Experimentally, KBiSe2 (R-3m) has a = 4.264, c = 23.029 Å (298 K, synchrotron powder diffraction). KBiSe₂ in R-3m, #166 was studied in BEEF-vdW, where its a equals 4.352 Å and its c equals 23.405 Å.
Experiment gives TaB2 (P6/mmm) a = 3.088 Å (AlB2 type, X-ray diffraction). AlB2-type TaB₂ was studied in PBE0, where its a equals 3.093 Å and its c equals 3.280 Å.
AlB2-type MgB2 in P6/mmm was studied in r²SCAN, where its elastic stiffness constant C33 equals 284 GPa, its elastic stiffness constant C44 equals 76.6 GPa and its elastic stiffness constant C66 equals 199 GPa.
In the lab, InAs (F-43m) shows a band gap of 0.36 eV. Within HSEsol, zinc-blende InAs in F-43m is found to have a computed direct gap E_g^dir of 0.41 eV.